r2SCAN meta-GGA predicts that Be8Na5O11Rb [No. 2] has a heat of formation of -2.4 eV/atom.

In experiments on LiO3Ta (rhombohedral, R3c), the formation enthalpy is -2.935 eV/atom (powder, 298 K, oxide melt solution calorimetry with thermochemical cycle). r2SCAN meta-GGA gives LiO3Ta [No. 2] a heat of formation of -2.9 eV/atom.

r2SCAN+rVV10 predicts that Bi4PdRhSr2 [No. 38] has a heat of formation of -0.6 eV/atom.

r2SCAN meta-GGA predicts that BaMgPd2 [No. 166] has a heat of formation of -0.6 eV/atom.

r2SCAN meta-GGA predicts that CoMnN2 [No. 122] has a heat of formation of -0.2 eV/atom.

r2SCAN meta-GGA gives IrLaO4 [No. 14] a heat of formation of -2.1 eV/atom.

r2SCAN meta-GGA predicts that ZrIrZnAl [F-43m] has a heat of formation of -0.7 eV/atom.

r2SCAN meta-GGA predicts that Au9La2Zn3 [No. 21] has a heat of formation of -0.6 eV/atom.

r2SCAN meta-GGA predicts that Hf4Pd [No. 139] has a heat of formation of -0.3 eV/atom.

r2SCAN+rVV10 predicts that HgPoSn [No. 129] has a heat of formation of -0.1 eV/atom.

r2SCAN+rVV10 predicts that H8Te2Tl [No. 12] has a heat of formation of 0.0 eV/atom.

r2SCAN+U predicts that CoO8PbS2 [No. 12] has a heat of formation of -1.6 eV/atom.

r2SCAN meta-GGA gives CrNiGe [P-62m] a heat of formation of -0.2 eV/atom.

r2SCAN meta-GGA gives Ba3IrLuO9Ru [No. 186] a heat of formation of -2.5 eV/atom.

r2SCAN meta-GGA gives Ga3Mg2Pd2 [No. 12] a heat of formation of -0.5 eV/atom.

r2SCAN meta-GGA gives BiIn14Sn [No. 123] a heat of formation of 0.0 eV/atom.

r2SCAN+U gives O6Pb2PtPu [No. 12] a heat of formation of -1.7 eV/atom.

r2SCAN meta-GGA gives AlO12Tc3 [No. 161] a heat of formation of -1.7 eV/atom.

r2SCAN meta-GGA predicts that AgAu7Ga2 [No. 139] has a heat of formation of -0.1 eV/atom.

r2SCAN meta-GGA predicts that Ta2CP [P63/mmc] has a heat of formation of -0.8 eV/atom.

r2SCAN+rVV10 predicts that SrSbAs [P21/m] has a heat of formation of -0.9 eV/atom.

r2SCAN meta-GGA predicts that CoRuSiTi [No. 216] has a heat of formation of -0.7 eV/atom.

r2SCAN meta-GGA gives Fe6SnV5 [No. 71] a heat of formation of 0.0 eV/atom.

r2SCAN meta-GGA gives K3Na2NpO6 [No. 12] a heat of formation of -2.2 eV/atom.